First-principles data

AgMg2InSe4 (No. 8) was studied in an optimally tuned hybrid (PBE-based, with a spin-orbit correction), where its calculated excess of the least direct gap over the band gap, by the optimally tuned hybrid equals 0.00 eV.

Within r²SCAN, Sr2PtAs2 (No. 12) is found to have a formation energy of -1.17 eV per atom.

Heusler YbAu2In was studied in GGA-PBEsol, where its volume equals 20.3 Å³ per atom. Experimentally, YbAu2In (Fm-3m) has a volume of 20.18 Å³/atom (diffraction).

Within r²SCAN, RbBiGeS4 (No. 14) is found to have a formation energy of -0.76 eV per atom.

Within r2SCAN+U, Li3Cr2VO6 (No. 12) (remark: the magnetic order is undecided) is found to have a net magnetic moment of 0.33 μB per atom.

Nb2OsB2(101) (No. 128) was studied in r²SCAN (remark: on (101), with the saddle 0.64 eV below the gas), where its barrier to splitting gaseous H2O in r2SCAN equals 0.00 eV.

inverse perovskite Ca3SnO was studied in HSE, where its volume equals 22.5 Å³ per atom. Experimentally, it has a volume of 22.59 Å³/atom (diffraction).

Within r2SCAN+rVV10, GdBr2Cl (C2/m) is found to have a formation energy of -2.26 eV per atom.

V3MnIr4 (Cmmm) was studied in r²SCAN, where its density equals 14.76 g/cm³, its energy above competing phases equals 29 meV/atom, its cohesive energy equals 6.26 eV/atom and its states at Fermi level equals 0.64 per eV per atom.

Within r2SCANh, Ca15CdGe16O48 (No. 8) is found to have a calculated band gap of 3.81 eV.

Within r²SCAN, Gd3BiO4Br4 (No. 38) is found to have a formation energy of -2.70 eV per atom.

Within HSE, BaGe4O9 (No. 150) is found to have a formation energy of -1.98 eV per atom.